Computed values

At the PBEsol level, chalcopyrite MgSiN2 (uniaxial [001] strain of -0.5%) shows an avg. transverse strain ε_T of 0.192 %. According to r²SCAN, fluorite-type CoSi2 (-0.8% (001) biaxial strain) has an atomic volume of 12.4 Å3/atom. When unstrained CoSi2 (Fm-3m) is measured, the volume is 12.87 Å³/atom (diffraction).